We ran r2SCAN on LaCu₄Mn₃O₁₂ (Im3̄) and found that its theoretical band gap is 0.61 eV. When EuTiN₂ (Pmmn) is calculated with r2SCAN, the shear modulus is 61 GPa and the Young's modulus is 158 GPa. We ran r2SCAN+rVV10 on CsKPa2Se6 (Fm-3m) and found that its density is 5.60 g/cm³ and its cohesive energy is 4.75 eV/atom. We ran r2SCAN+rVV10 on ScPuS₃ (Pnma) and found that its mean voltage with Li down to 0.05 V is 0.45 V, its capacity for Li down to 0.05 V is 417 mAh/g and its change of volume with Li down to 0.05 V is 71 %. When LaPS (Pnma) is calculated with r2SCAN, the net moment is 0.00 μB/atom. We ran r2SCAN on La₂Si₂Sb (R3̄m) and found that its energy of formation is -0.96 eV/atom. In the lab, FeCuSb (P4/nmm) shows a saturation moment per atom of 0.5667 μB (polycrystal, 2 K, SQUID magnetometry). We ran PBE on FeCuSb (P4/nmm) and found that its net moment is 0.77 μB/atom. We ran r2SCAN on MnCuBe₂ (Fm3̄m) and found that its density is 5.57 g/cm³, its cohesive energy is 3.76 eV/atom and its states at Fermi level is 0.344 per eV per atom. We ran r2SCAN on Li2BaW2O8 (P321) and found that its density is 4.76 g/cm³, its energy above competing phases is 46 meV/atom and its cohesive energy is 5.96 eV/atom. We ran r2SCAN on Be₅GeO₄N₂ (P4̄m2) and found that its volume is 7.7 Å³/atom. When Cs₂NaTaTe₄ (I4̄) is calculated with r2SCAN+rVV10, the theoretical band gap is 1.80 eV. We ran r2SCAN on ScHfZr (Pmmn) and found that its volume is 23.3 Å³/atom. When Ni₂TeO₆ (P4₂/mnm) is calculated with r2SCAN, the density is 6.31 g/cm³, the energy above competing phases is -5 meV/atom and the cohesive energy is 4.23 eV/atom. We ran r2SCAN+rVV10 on AgMnTe₂ (Fd3̄m) and found that its largest atomic moment is 4.21 μB, its magnetisation is 0.48 T, its size of the spin polarisation at Fermi level is 98 % and its lead of parallel spins over the best other order is 37 meV per magnetic atom. When NiMn(AsO₄)F (C2/c) is calculated with r2SCAN+U, the energy of formation is -1.80 eV/atom. When Ca₂Ni₃F₁₂ (R3̄) is calculated with r2SCAN+U (remark: the magnetic order is undecided), the net moment is 0.24 μB/atom. Experimentally, RhSbSe (P213) has a density of 8.56 g/cm³ (pyrite type, 298 K, ordered, X-ray density). We ran r2SCAN+D4 on RhSbSe (P2₁3) and found that its density is 8.46 g/cm³ and its energy above competing phases is -133 meV/atom. When BaBe2V2O8 (P-3) is calculated with r2SCAN+rVV10, the energy of formation is -2.82 eV/atom. In the lab, AgI (P6mm) shows a volume of 34.45 Å³/atom (diffraction). We ran HSEsol on AgI (P3m1) and found that its volume is 32.9 Å³/atom. When V₂SiB₂ (P6₃/mmc) is calculated with r2SCAN, the shear modulus is 101 GPa and the Young's modulus is 260 GPa. In the lab, I (Cmce) shows a volume of 42.63 Å³/atom (diffraction). We ran r2SCAN+D3 on I (C2/m) and found that its volume is 41.5 Å³/atom. When VPO₄ (P3₁21) is calculated with r2SCAN+U, the net moment is 0.33 μB/atom. When Be3B2N4 (P63/mmc) is calculated with r2SCAN, the theoretical band gap is 4.66 eV. We ran a study of an altermagnet's splitting in HSE06 (with r2SCAN's k-mesh correction) on Mn₄O₂I₃Br (Amm2) (remark: from a coarse k-mesh) and found that its mean altermagnetic splitting in HSE06 is 0.300 eV. When Al2VO4(PO4) (Amm2) is calculated with r2SCAN+U, the bulk modulus is 117 GPa. We ran PBE on Li3CoH6 (R-3) and found that its net moment is 0.00 μB/atom. We ran r2SCAN+U on Li₂CrO₃ (P2₁/m) and found that its volume is 9.9 Å³/atom. We ran PBE on YCo₄P₃ (P4/mmm) and found that its energy of formation is -0.85 eV/atom. We ran PBE on NaSr₂RuO₆ (P2₁/c) and found that its largest atomic moment is 0.48 μB, its magnetisation is 0.08 T, its size of the spin polarisation at Fermi level is 96 % and its lead of parallel spins over the best other order is 15 meV per magnetic atom. We ran r2SCAN on Na₅InS₄ (Pmmn) and found that its energy of formation is -1.22 eV/atom. We ran rev-vdW-DF2 on TlAuO (Cmmm) and found that its theoretical band gap of a free layer is 2.15 eV. Experimentally, YH3 (hexagonal close-packed) has a density of 3.946 g/cm³ (X-ray density). When YH₃ (Pm3̄m) is calculated with r2SCAN, the density is 2.00 g/cm³ and the cohesive energy is 3.09 eV/atom.